At the DFT-PBEsol level, A15 V3Sb (space group Pm-3n) shows a volume of 14 Å³/atom. Experimentally, it has a volume of 15.07 Å³/atom (diffraction).

At the DFT-r2SCAN level, Ba<sub>7</sub>Al<sub>2</sub>Bi (space group No. 36) shows a density of 4.13 g/cm3, an energy above the convex hull of competing phases of 67 meV/atom and an atomization energy per atom of 2.72 eV atom⁻¹.

According to r2SCAN+U, La<sub>3</sub>Bi<sub>5</sub>O<sub>12</sub> (space group No. 4) has a total magnetic moment per atom of 0.0 μB/atom.

According to DFT-r2SCAN, Ba<sub>3</sub>Ca<sub>2</sub>Ge<sub>3</sub> (space group No. 63) has a volume of 34 Å³/atom.

According to DFT-r2SCAN, ZnInGeN<sub>3</sub> (space group No. 4) has a donor level depth E<sub>C</sub> − E<sub>D</sub> (hydrogenic model) of 15.7 meV, an orbit radius of a donor electron in the hydrogenic model of 40.4 Å and a static dielectric constant for point-charge screening of 11.3.

At the DFT-r2SCAN level, zircon-type scandium vanadate (space group No. 141) shows a volume of 12 Å³/atom. Experimentally, it has a volume of 11.79 Å³/atom (296 K, diffraction).

At the DFT-r2SCAN level, Mg4NbRh4Ga (space group Amm2) shows a volume of 16 Å³/atom.

According to r2SCAN+rVV10, LuYO2(O2) (space group P21/m) has a volume of 12 Å³/atom.

According to HSE06+D3, K<sub>2</sub>SeS<sub>4</sub> (space group No. 2) has an enthalpy of formation of -0.7 eV atom⁻¹.

At the r2SCAN+rVV10 level, CaTe<sub>3</sub> (space group No. 12) shows a density of 5.07 g/cm3, an atomization energy per atom of 3.24 eV atom⁻¹ and a N(E<sub>F</sub>) of 0.09 per eV per atom.

According to DFT-r2SCAN, Ba<sub>2</sub>GaSbO<sub>6</sub> (space group No. 225) has a calculated electronic band gap of 1.1 eV.

At the DFT-r2SCAN level, MnNi<sub>2</sub>InN (space group No. 164) shows a density of 8.40 g/cm3, an energy above the convex hull of competing phases of 120 meV/atom, an atomization energy per atom of 4.15 eV atom⁻¹ and a N(E<sub>F</sub>) of 0.29 per eV per atom.

At the DFT-r2SCAN level, TiNb<sub>2</sub>O<sub>3</sub> (space group No. 123) shows a total magnetic moment per atom of 0.0 μB/atom.

At the DFT-r2SCAN level, lead(II) oxide(1 0 1) (space group No. 88) shows a surface energy σ of 0.3 J/m2.

According to DFT-r2SCAN, Ni<sub>4</sub>TlPb<sub>4</sub>Bi<sub>8</sub> (space group No. 4) has a total magnetic moment per atom of 0.0 μB/atom.

According to DFT-r2SCAN, Sc<sub>2</sub>Zr<sub>3</sub>Pb<sub>2</sub>B<sub>8</sub> (space group No. 164) has a density of 7.14 g/cm3, an energy above the convex hull of competing phases of 68 meV/atom, an atomization energy per atom of 6.18 eV atom⁻¹ and a N(E<sub>F</sub>) of 0.26 per eV per atom.

According to DFT-r2SCAN, ScVO<sub>3</sub> (space group No. 62) has an enthalpy of formation of -3.2 eV atom⁻¹.

According to r2SCAN+rVV10, Sr<sub>8</sub>As<sub>2</sub>Te<sub>5</sub> (space group No. 166) has a calculated direct gap E<sub>g</sub>^dir of 2.00 eV.

At the DFT-r2SCAN level, VNiSi (space group No. 62) shows a maximum magnetic moment on an individual atom of 1.33 μ_B, a net magnetization of 0.00 T, an abs((N_↑ − N_↓)/(N_↑ + N_↓)) at E<sub>F</sub> of 0.00 % and a FM stabilisation energy against the most favourable competing order of -40 meV per magnetic atom.

At the DFT-r2SCAN level, YAg2Sn5Te8 (space group I4/mmm) shows a volume of 31 Å³/atom.

At the DFT-r2SCAN level, H<sub>i</sub> in Er<sub>5</sub>Pd<sub>2</sub>Cu<sub>2</sub> (space group No. 139) (remark: in a cell of 18 atoms) shows a binding energy of an extra hydrogen atom to the host lattice of 1.18 eV and an effective volume of one added hydrogen atom of 2.1 Å3.

At the DFT-r2SCAN level, He<sub>i</sub> in Ni<sub>2</sub>GaSi<sub>3</sub> (space group No. 20) (remark: in a cell of 24 atoms) shows a binding energy of an extra helium atom to the host lattice of -2.70 eV and an effective volume of one added helium atom of 5.8 Å3.

At the the study of a defect (r2SCAN+rVV10, against HSE06's band edges, with one trapped carrier's self-interaction removed) level, Zn<sub>In</sub> in ordered CdIn<sub>1.2</sub>Al<sub>0.8</sub>S<sub>4</sub> (space group No. 82) shows an E<sub>form</sub> (mid-gap Fermi level, growth conditions favoring the defect) of 0.57 eV.

At the DFT-r2SCAN level, W3B (space group Cmcm) shows a volume of 13 Å³/atom.

According to DFT-r2SCAN, Al3W8N16 (space group R-3m) has a total magnetic moment per atom of 0.0 μB/atom.

At the r2SCAN+D4 level, Nb<sub>3</sub>Te<sub>2</sub>Br<sub>4</sub> (space group No. 2) shows a rigidity modulus of 17 GPa and a Young's modulus of 42 GPa.

At the PBEsol ΔSCF, scaled to measurement level, K3GdBr6 (space group P21/c) shows a predicted lowest Ce³⁺ 4f → 5d excitation energy of 3.62 eV.

According to DFT-r2SCAN, lanthanum borate (space group No. 62) has a rigidity modulus of 52 GPa and a Young's modulus of 135 GPa.

At the DFT-r2SCAN level, neutral V<sub>O</sub> in zinc orthoborate (space group No. 58) (O-rich) shows a formation enthalpy of 5.7 eV.

According to DFT-r2SCAN, BeSnO<sub>3</sub> (space group No. 167) has a density of 5.78 g/cm3, an energy above the convex hull of competing phases of 90 meV/atom and an atomization energy per atom of 5.34 eV atom⁻¹.

At the BEEF-vdW, on RPBE's structures level, NiCo<sub>3</sub>Sn<sub>6</sub>Te<sub>6</sub>(10-11) (space group No. 148) (slab: large) shows a BEEF-vdW hydrogen adsorption energy E<sub>ads</sub> of -0.17 eV, a BEEF-vdW oxygen adsorption energy E<sub>ads</sub> of 0.80 eV and a difference in adsorption energies ΔE<sub>ads</sub>(H) − ΔE<sub>ads</sub>(O) at the BEEF-vdW level of -0.97 eV.

According to DFT-r2SCAN, Nd3Ge2Si4N11 (space group P4bm) has a volume of 13 Å³/atom.